Calculated properties

Within PBEsol, Cu₂Mg₂Ba₃As₄ (P-3m1, no. 164) is found to have a C44 of 38.19 GPa, a νH of 0.226, a longitudinal sound speed in the polycrystalline material of 4.394 km/s, a vt (polycrystal) of 2.616 km/s and a Debye temperature ΘD from the average sound velocity of 294.5 K.
Within PET-OMAD-S (machine-learned potential), AuNb₂C (R3m, no. 160) is found to have a C44 of 65.29 GPa, a νH of 0.344, a longitudinal sound speed in the polycrystalline material of 4.944 km/s, a vt (polycrystal) of 2.409 km/s and a Debye temperature ΘD from the average sound velocity of 329.9 K.
B2 YZn (Pm-3m) was studied in PBEsol, where its C44 equals 46.75 GPa, its νH equals 0.277, its longitudinal sound speed in the polycrystalline material equals 4.360 km/s, its vt (polycrystal) equals 2.420 km/s and its Debye temperature ΘD from the average sound velocity equals 287.3 K. When it is measured, the C44 is 47.3 GPa (single crystal, single-crystal measurement) and the Debye temperature is 307 K (from the elastic constants, on a single crystal).
AlPdTiLi (F-43m, no. 216) was studied in PBEsol, where its C44 equals 112.6 GPa, its νH equals 0.246, its longitudinal sound speed in the polycrystalline material equals 6.427 km/s, its vt (polycrystal) equals 3.731 km/s and its Debye temperature ΘD from the average sound velocity equals 510.0 K.
Zn₂Pt₂LaCa (P-3m1, no. 164) was studied in HSE06, where its C44 equals 23.00 GPa, its νH equals 0.413, its longitudinal sound speed in the polycrystalline material equals 3.116 km/s, its vt (polycrystal) equals 1.200 km/s and its Debye temperature ΘD from the average sound velocity equals 145.3 K.
Within PET-OMat-S (machine-learned potential), TiTaCu (P4/nmm) is found to have a C44 of 62.02 GPa, a νH of 0.352, a longitudinal sound speed in the polycrystalline material of 4.428 km/s, a vt (polycrystal) of 2.115 km/s and a Debye temperature ΘD from the average sound velocity of 282.6 K.
CaSrAgGa (F-43m) was studied in PBEsol, where its C44 equals 26.31 GPa, its direction-averaged Drude plasma frequency equals 4.642 eV, its ⟨ρλ⟩ (orientational average) equals 13.29 10⁻¹⁶ Ω m², its νH equals 0.294, its longitudinal sound speed in the polycrystalline material equals 3.571 km/s and its vt (polycrystal) equals 1.929 km/s.
Within MACE-MPA-0 (machine-learned potential), Cu₂LaSi (R-3m, no. 166) is found to have a C44 of 26.61 GPa, a νH of 0.286, a longitudinal sound speed in the polycrystalline material of 4.467 km/s, a vt (polycrystal) of 2.446 km/s and a Debye temperature ΘD from the average sound velocity of 303.7 K.
Within PET-OMAD-S (machine-learned potential), Al₄In₂P₃As₃ (P3m1, no. 156) is found to have a C44 of 28.54 GPa, a νH of 0.287, a Vickers hardness (empirical model) of 5.171 GPa, a longitudinal sound speed in the polycrystalline material of 5.429 km/s, a vt (polycrystal) of 2.965 km/s and a Debye temperature ΘD from the average sound velocity of 344.8 K.
VAg₃Te₄ (P-43m, no. 215) was studied in AM05, where its C44 equals 7.53 GPa, its νH equals 0.308, its longitudinal sound speed in the polycrystalline material equals 2.375 km/s, its vt (polycrystal) equals 1.252 km/s and its Debye temperature ΘD from the average sound velocity equals 131.8 K.
HgNaKTe₂ (I-4m2, no. 119) was studied in vdW-DF3-opt1, where its C44 equals 2.75 GPa and its νH equals 0.361.
AlMoTaTi₃ (I4/mmm, no. 139) was studied in EAM (force field) (remark: doubtful: it relaxed to a cell whose proportions differ from the given one's by over 8%), where its C44 equals 74.69 GPa, its νH equals 0.334, its longitudinal sound speed in the polycrystalline material equals 5.100 km/s, its vt (polycrystal) equals 2.546 km/s and its Debye temperature ΘD from the average sound velocity equals 328.6 K.
Within SevenNet-0 (machine-learned potential), SrMgAu2In2 (P-3m1) is found to have a C44 of 8.48 GPa, a νH of 0.431, a longitudinal sound speed in the polycrystalline material of 2.697 km/s, a vt (polycrystal) of 0.940 km/s and a Debye temperature ΘD from the average sound velocity of 109.2 K.
Within PBEsol, HgCd₂S₂Te (I-4m2, no. 119) is found to have a C44 of 21.17 GPa, a νH of 0.369, a longitudinal sound speed in the polycrystalline material of 3.460 km/s, a vt (polycrystal) of 1.576 km/s and a Debye temperature ΘD from the average sound velocity of 174.3 K.
Within PBEsol, CdGaSbTe (R3m) is found to have a C44 of 18.62 GPa, a νH of 0.298, a longitudinal sound speed in the polycrystalline material of 3.592 km/s, a vt (polycrystal) of 1.928 km/s and a Debye temperature ΘD from the average sound velocity of 203.5 K.
CuNiLaSi (P-6m2, no. 187) was studied in PET-OMat-S (machine-learned potential), where its C44 equals 24.33 GPa, its νH equals 0.329, its longitudinal sound speed in the polycrystalline material equals 4.650 km/s, its vt (polycrystal) equals 2.349 km/s and its Debye temperature ΘD from the average sound velocity equals 298.1 K.
Within PET-OMat-S (machine-learned potential), CoIr₄ (R-3m, no. 166) is found to have a C44 of 162.9 GPa, a νH of 0.237, a longitudinal sound speed in the polycrystalline material of 5.254 km/s, a vt (polycrystal) of 3.084 km/s and a Debye temperature ΘD from the average sound velocity of 423.3 K.
GaAu₆Nb (P4/mmm, no. 123) was studied in MACE-MPA-0 (machine-learned potential), where its C44 equals 21.77 GPa, its νH equals 0.444, its longitudinal sound speed in the polycrystalline material equals 3.099 km/s, its vt (polycrystal) equals 0.987 km/s and its Debye temperature ΘD from the average sound velocity equals 128.1 K.
WVC (P31m, no. 157) was studied in PET-OMAD-S (machine-learned potential), where its C44 equals 172.3 GPa, its νH equals 0.286, its longitudinal sound speed in the polycrystalline material equals 6.243 km/s, its vt (polycrystal) equals 3.415 km/s and its Debye temperature ΘD from the average sound velocity equals 502.4 K.
Ti₂Hf₃Sc (P-62m, no. 189) was studied in MACE-MPA-0 (machine-learned potential), where its C44 equals 46.39 GPa, its νH equals 0.299, its longitudinal sound speed in the polycrystalline material equals 4.395 km/s, its vt (polycrystal) equals 2.352 km/s and its Debye temperature ΘD from the average sound velocity equals 284.9 K.
Within MACE-MPA-0 (machine-learned potential), MgCaS₂O₈ (P-3m1, no. 164) is found to have a C44 of 34.00 GPa, a νH of 0.312, a longitudinal sound speed in the polycrystalline material of 6.269 km/s, a vt (polycrystal) of 3.276 km/s and a Debye temperature ΘD from the average sound velocity of 465.4 K.
AlRhRuTi (P4mm, no. 99) was studied in r²SCAN, where its C44 equals 106.0 GPa, its νH equals 0.284, its longitudinal sound speed in the polycrystalline material equals 6.679 km/s, its vt (polycrystal) equals 3.670 km/s and its Debye temperature ΘD from the average sound velocity equals 506.1 K.
Mg4RhZn (P4/mmm) was studied in SevenNet-l3i5 (machine-learned potential), where its C44 equals 33.42 GPa, its νH equals 0.354, its longitudinal sound speed in the polycrystalline material equals 3.867 km/s, its vt (polycrystal) equals 1.838 km/s and its Debye temperature ΘD from the average sound velocity equals 234.0 K.
Within PET-MAD-S 1.6 (machine-learned potential), ScCaAgF₆ (P3, no. 143) is found to have a C44 of 51.42 GPa, a νH of 0.326, a longitudinal sound speed in the polycrystalline material of 5.765 km/s, a vt (polycrystal) of 2.926 km/s and a Debye temperature ΘD from the average sound velocity of 430.9 K.
Cr₂WTi (Fm-3m, no. 225) was studied in LDA, where its C44 equals 55.64 GPa, its νH equals 0.361, its longitudinal sound speed in the polycrystalline material equals 5.765 km/s, its vt (polycrystal) equals 2.692 km/s and its Debye temperature ΘD from the average sound velocity equals 384.0 K.
MgCu3B (P63/mmc) was studied in PET-OMAD-S (machine-learned potential), where its C44 equals 71.50 GPa, its νH equals 0.300, its longitudinal sound speed in the polycrystalline material equals 5.652 km/s, its vt (polycrystal) equals 3.020 km/s and its Debye temperature ΘD from the average sound velocity equals 441.3 K.
Within MACE-MPA-0 (machine-learned potential), Au₃In₂As₅ (R3m, no. 160) is found to have a C44 of 8.11 GPa, a νH of 0.409, a longitudinal sound speed in the polycrystalline material of 3.072 km/s, a vt (polycrystal) of 1.207 km/s and a Debye temperature ΘD from the average sound velocity of 135.5 K.
ordered Ba₂Si₀.₅Ge₀.₅ (R-3m, no. 166) was studied in PBEsol, where its C44 equals 14.58 GPa, its νH equals 0.300, its longitudinal sound speed in the polycrystalline material equals 2.888 km/s, its vt (polycrystal) equals 1.542 km/s and its Debye temperature ΘD from the average sound velocity equals 149.8 K.
Within PET-OMat-S (machine-learned potential), PdRhTa₂ (P4/mmm, no. 123) is found to have a C44 of 107.6 GPa, a νH of 0.351, a longitudinal sound speed in the polycrystalline material of 4.530 km/s, a vt (polycrystal) of 2.169 km/s and a Debye temperature ΘD from the average sound velocity of 287.3 K.
Within PBEsol, ordered Hg₀.₅Cd₀.₅S₀.₅Te₀.₅ (R3m, no. 160) is found to have a C44 of 11.79 GPa, a νH of 0.366, a longitudinal sound speed in the polycrystalline material of 3.169 km/s, a vt (polycrystal) of 1.455 km/s and a Debye temperature ΘD from the average sound velocity of 157.7 K.
ThOHF (R-3m, no. 166) was studied in SevenNet-0+D3(BJ) (machine-learned potential), where its C44 equals 2.51 GPa and its νH equals 0.393.
Pt₆MgSi (P4/mmm, no. 123) was studied in MACE-MPA-0 (machine-learned potential), where its C44 equals 92.87 GPa, its νH equals 0.355, its longitudinal sound speed in the polycrystalline material equals 4.216 km/s, its vt (polycrystal) equals 1.997 km/s and its Debye temperature ΘD from the average sound velocity equals 270.6 K.